Computed values

nickelous chloride (NiCl$_2$) (space group P6$_3$mc) / vdW-DF-cx+U / largest atomic spin magnetic moment 1.658 μ_B [experiment: NiCl2 (R-3m): ordered moment = 2.11 μB (for Ni)]
VMo$_2$TaS$_8$ (space group Imm2) / HISS / largest atomic spin magnetic moment 1.610 μ_B